Computed values

[MGGAC] monoclinic Hg₂CdMgSe₄ [Cm, no. 8]: hole effective mass (harmonic mean over directions) = 0.281 m0
[r2SCAN+D3(BJ)-ATM] tetragonal Ag₂ScLaF₈ [I4/mmm, no. 139]: average high-frequency dielectric constant = 2.752, static refractive index n(0) averaged over directions = 1.659, refractive index difference ne − no = -0.007
[vdW-DF] rhombohedral NaGeP [R3m, no. 160]: average electron effective mass = 0.29 m0
[PBEsol] Mg3SnTe4 [I-42m] (remark: without LO-TO splitting): maximum zone-center phonon frequency (no LO-TO splitting) = 252 1/cm
[r2SCAN+D3(BJ)-ATM] trigonal HgCd₅S₆ [P31m, no. 157]: formation energy per atom = -0.8 eV/atom
[PBEsol] Rb2K2Sr3CaBi4 [Fmm2], on the lattice of Rb2K2Sr3CaSb4: frequency of the lowest Γ-point optical mode (negative values denote imaginary frequencies) = 31.84 1/cm
[r2SCAN] tetragonal CoLuBN [P4/nmm, no. 129]: density of states N(E) averaged over approximately EF ± 0.2 eV = 0.226 states/eV per atom
[HSE12s] tetragonal Ga₂Nb₆C [P4/mmm, no. 123]: theoretical band gap Eg = 0.0 eV
[r2SCAN] rhombohedral TlK₂PBr₆ [R3̄, no. 148]: theoretical band gap Eg = 1.6 eV
[r2SCAN] alpha-tin(II) sulfide [Pnma, no. 62], -1.5% biaxial strain in the (001) plane: V/N = 25 Å3/atom; vs measured: unstrained SnS (Pnma): volume = 24.31 Å³/atom (diffraction)
[PBEsol] V4ZnC2S [P-6m2]: compression modulus = 188 GPa
[LDA] cubic AgY₂Mg [Fm3̄m, no. 225]: compression modulus = 63 GPa
[PBEsol] monoclinic NbLaBa₂O₆ [C2/m, no. 12]: static dielectric constant κ = 50; vs measured: static permittivity = 45 (Hakki-Coleman resonator)
[r2SCAN] rhombohedral LaNaSSe [R3m, no. 160]: hole effective mass (harmonic mean over directions) = 1.403 m0
[PBEsol] chalcopyrite zinc germanium nitride, +1% biaxial strain in the (001) plane, other dimensions held: E(ε) − E(0) = 2.183 meV per atom, mean in-plane normal stress in the tension-positive convention = 3.819 GPa
[HSE06] tetragonal GdOH [P4/nmm, no. 129]: compression modulus = 138 GPa
[LDA] orthorhombic AuTa [Cmme, no. 67], at 10 GPa: density of states N(E) averaged over approximately EF ± 0.2 eV = 0.660 states/eV per atom, average band velocity magnitude at EF = 5.055 10⁵ m/s
[PBEsol] tetragonal ZnNaCsS₂ [I4̄m2, no. 119]: frequency of the lowest Γ-point optical mode (negative values denote imaginary frequencies) = 53.29 1/cm, average high-frequency dielectric constant = 4.799, static refractive index n(0) averaged over directions = 2.191, refractive index difference ne − no = -0.153
[HSE06] tetragonal RhFeSi₂ [P4/mmm, no. 123]: density of states N(E) averaged over approximately EF ± 0.2 eV = 0.263 states/eV per atom, DOS spin polarization near EF = 25.05 %, VRH shear modulus G = 40.47 GPa, aggregate Young's modulus Y (VRH) = 113.9 GPa, C11 = 245.0 GPa, C12 = 208.0 GPa
[PBEsol] Mn3Ge [I4/mmm], -0.5% biaxial strain in the (100) plane (remark: not the ground state; without LO-TO splitting): maximum zone-center phonon frequency (no LO-TO splitting) = 322 1/cm
[PBEsol+SOC] rhombohedral ScGdO₂ [R3̄m, no. 166], at 12 GPa: highest spin magnetic moment among all atomic sites = 6.707 μB, largest single-atom μ_orb (magnitude) = 0.029 μB
[GFN1-xTB (tight binding)] monoclinic In₃AlNP₃ [Cm, no. 8], +1.2% shear strain between [100] and [010] (remark: without LO-TO splitting): maximum zone-center phonon frequency (no LO-TO splitting) = 525 1/cm
[r2SCAN] monoclinic CdBa₂B₂O₆ [C2/m, no. 12], +3% uniaxial strain along [010] (remark: without LO-TO splitting): maximum zone-center phonon frequency (no LO-TO splitting) = 1223 1/cm
[HSE12] SiGe [C2/m], at 2 GPa: V/N = 21 Å3/atom
[HSE06+BSE] Ba2BiTaO6 [C2/m]: RI at 589 nm (incl. excitons) = 2.454
[MACE-MPA-0+D3(BJ) (machine-learned potential)] antiperovskite SnSr₃O [Pm3̄m, no. 221], +1.6% uniaxial strain along [001], other dimensions held: frequency of the lowest Γ-point optical mode (negative values denote imaginary frequencies) = 77.02 1/cm
[PET-MAD-S 1.6 (machine-learned potential)] HgZn4Se3Te2 [R3m]: formation energy per atom = -0.6 eV/atom
[HSE06] MgGeN2 [P3m1]: theoretical band gap Eg = 1.5 eV; vs measured: MgGeN2 (Pna21): band gap = 4.28 eV (film, optical transmittance)
[r2SCAN+D3(BJ)] Nb3S5Se [P3m1]: frequency of the lowest Γ-point optical mode (negative values denote imaginary frequencies) = 22.44 1/cm
[SevenNet-l3i5 (machine-learned potential)] orthorhombic MoHfGe [Pnma, no. 62], +0.5% uniaxial strain along [010]: V/N = 17 Å3/atom
[HSE06] rhombohedral BiAgLiAsO₆ [R3, no. 146]: formation energy per atom = -1.0 eV/atom
[BLYP] monoclinic AgCoTe₄ [P2/m, no. 10], at 0.5 GPa: V/N = 29 Å3/atom